Computed values

r2SCAN meta-GGA predicts that hafnium dinitride (space group Pa-3, no. 205) has a net magnetic moment of 0.00 μB per atom.

r2SCAN meta-GGA gives Ba2Y2Ni4Ir3 (space group C2/m, no. 12) a net magnetic moment of 0.00 μB per atom.

HSE06 hybrid DFT gives AgAlSi2O6 (space group C2/c, no. 15) a calculated least direct gap of 4.91 eV, a calculated band gap with spin-orbit coupling of 4.82 eV, a density of 4.54 g/cm³ and an energy above competing phases of 60 meV/atom.

HSE06 hybrid DFT gives LiRh5In6 (space group Pmmn, no. 59) a calculated band gap of 0.00 eV.

r2SCAN meta-GGA gives the (001) surface plane of WSb2O6 (space group P2_1/c, no. 14) an adsorption energy of H2O of -0.66 eV.

r²SCAN+rVV10 predicts that Ac3AgS2 (space group Cmcm, no. 63) has a formation energy of -1.61 eV per atom.

r²SCAN+rVV10 gives the (001) surface of TiSnWO7 (space group P21/c) a semilocal ionisation energy of 8.75 eV and a semilocal electron affinity of 6.87 eV.

HSE06 hybrid DFT gives Mg6PdTe35O78 (space group P1, no. 1) a calculated band gap of 1.95 eV.

HSE06 hybrid DFT predicts that Ba2IrSbO6 (space group Fm-3m, no. 225) has a calculated band gap of 0.98 eV.

r2SCAN meta-GGA gives MgBeSe2 (space group I-42d, no. 122) a formation energy of -1.16 eV per atom.

r²SCAN+rVV10 gives Ba4Sb2Te (space group I-42d, no. 122) a bulk modulus of 31 GPa.

r2SCAN meta-GGA predicts that L12 CrPt3 (remark: the magnetic order is undecided) has a largest atomic moment of 3.14 μB, a magnetisation of 0.00 T, a size of the spin polarisation at Fermi level of 0.00 % and a lead of parallel spins over the best other order of -3 meV per magnetic atom. As measured, CrPt3 (Pm-3m) has an ordered moment of 2.88 μB (for Cr, polarized neutron diffraction) and a saturation moment per atom of 0.545 μB (Cu3Au type, 0 K, ordered state).

r²SCAN+rVV10 predicts that the (10-12) surface plane of AgCdZnTe3 (space group P-3m1, no. 164) has a work function of 5.11 eV.

r2SCAN meta-GGA gives Ba3PaTa5O18 (space group P321) an electronic permittivity of 3.72, a lowest optical vibration at Γ of 48 cm⁻¹ and a highest vibration at Γ, with the longitudinal shift of 764 cm⁻¹.

r2SCAN meta-GGA gives the (20-1) surface of Zn3Ga10GeAs14 (space group C2) a surface energy of 0.71 J/m².

r²SCAN+rVV10 gives K3LiMgAlSbAs2 (space group Ibam, no. 72) a bulk modulus of 29 GPa.